formula; symmetry; system; functional; remark; result; experimental value
NbS6SbSr; No. 149; -; RPBE; doubtful; density of states within about 0.2 eV of the Fermi level 0.066 states/eV per atom; -
IrCuAl; C2/m; -; PBE; -; density of states within about 0.2 eV of the Fermi level 0.528 states/eV per atom; -
Ag-Zn compound AgZn; No. 123; -; RPBE; -; "density of states within about 0.2 eV of the Fermi level 0.258 states/eV per atom; mean Fermi velocity 14.19 10⁵ m/s"; -
C3GeSi4; No. 215; -; WC; doubtful; density of states within about 0.2 eV of the Fermi level 0.112 states/eV per atom; -
SnTe2; P-3m1; -; PBE+D3(BJ); -; "density of states within about 0.2 eV of the Fermi level 0.544 states/eV per atom; mean Fermi velocity 9.443 10⁵ m/s"; -
FeAl; Pm-3m; -1% biaxial strain in the (110) plane; PBE; -; "density of states within about 0.2 eV of the Fermi level 1.049 states/eV per atom; mean Fermi velocity 3.259 10⁵ m/s; spin polarisation near the Fermi level -72.65 %; largest spin moment on one atom 0.728 μB"; unstrained FeAl (Pm-3m): ordered moment = 0 μB (for Fe)
CNNbRu; No. 156; -; WC; -; "density of states within about 0.2 eV of the Fermi level 0.639 states/eV per atom; mean Fermi velocity 3.022 10⁵ m/s"; -
Ag3AsLi3P; No. 156; -0.5% uniaxial strain along [0001]; PBE; -; density of states within about 0.2 eV of the Fermi level 0.040 states/eV per atom; -
Ti-Pd-Zn compound TiPdZn2; No. 225; -; PW91; -; "density of states within about 0.2 eV of the Fermi level 0.506 states/eV per atom; mean Fermi velocity 3.139 10⁵ m/s"; -
lanthanum nickel phosphide LaNi2P2; No. 139; -; PBEsol; -; density of states within about 0.2 eV of the Fermi level 0.387 states/eV per atom; -
Pb2SeTe2Zn; No. 107; on the lattice of Pb2CdSeTe2; PBE; doubtful; density of states within about 0.2 eV of the Fermi level 0.098 states/eV per atom; -
tantalum molybdenum nitride TaMo2N3; No. 164; at 6 GPa; PBE; -; density of states within about 0.2 eV of the Fermi level 0.557 states/eV per atom; -
WTiO4; Cmmm; -; PBE; -; "density of states within about 0.2 eV of the Fermi level 0.593 states/eV per atom; shear modulus (Hill average) 105.5 GPa; Young's modulus (Hill average) 275.7 GPa"; -
Ag-Sn compound Ag3Sn; No. 221; -; PBEsol; -; "density of states within about 0.2 eV of the Fermi level 0.293 states/eV per atom; mean Fermi velocity 11.73 10⁵ m/s; shear modulus (Hill average) 26.54 GPa; Young's modulus (Hill average) 73.22 GPa; elastic constant C11 126.5 GPa; elastic constant C12 88.55 GPa"; Ag3Sn (Pmmn): Young's modulus = 78.9 GPa (nanoindentation)
MoSeTe3Ti; No. 156; -; vdW-DF-cx; -; density of states within about 0.2 eV of the Fermi level 0.342 states/eV per atom; -
Fe-Co-Ni compound Fe2Co3Ni3; No. 115; -; PBE; -; "density of states within about 0.2 eV of the Fermi level 0.773 states/eV per atom; spin polarisation near the Fermi level -60.86 %; largest spin moment on one atom 2.818 μB"; -
Nb-Re compound NbRe2; No. 139; -; PBE; -; "density of states within about 0.2 eV of the Fermi level 0.799 states/eV per atom; shear modulus (Hill average) 131.7 GPa; Young's modulus (Hill average) 343.6 GPa; elastic constant C11 456.2 GPa; elastic constant C12 217.8 GPa; elastic constant C13 208.9 GPa"; -
niobium tungsten selenide NbWSe4; No. 187; -3% uniaxial strain along [1-100]; rVV10; -; "density of states within about 0.2 eV of the Fermi level 0.489 states/eV per atom; energy relative to the unstrained cell 8.861 meV/atom; uniaxial stress, positive in tension -4.253 GPa"; -
Nb-Ga-Pb compound Nb6GaPb; No. 200; -; revPBE; -; density of states within about 0.2 eV of the Fermi level 1.512 states/eV per atom; -
lanthanum niobium selenide LaNbSe4; No. 115; at 4.5 GPa; PBEsol; -; density of states within about 0.2 eV of the Fermi level 0.353 states/eV per atom; -
NbAg; P4/nmm; -; PBEsol; -; "density of states within about 0.2 eV of the Fermi level 0.806 states/eV per atom; mean Fermi velocity 3.932 10⁵ m/s"; -
Cu-In compound CuIn2; No. 225; on the lattice of AuIn2; AM05; -; "density of states within about 0.2 eV of the Fermi level 0.379 states/eV per atom; mean Fermi velocity 12.09 10⁵ m/s"; -
CdZnPb; P-6m2; at 8 GPa; LDA; -; density of states within about 0.2 eV of the Fermi level 0.363 states/eV per atom; -
platinum palladium nickel silicide Pt2PdNiSi4; No. 6; -; r2SCAN; -; density of states within about 0.2 eV of the Fermi level 0.242 states/eV per atom; -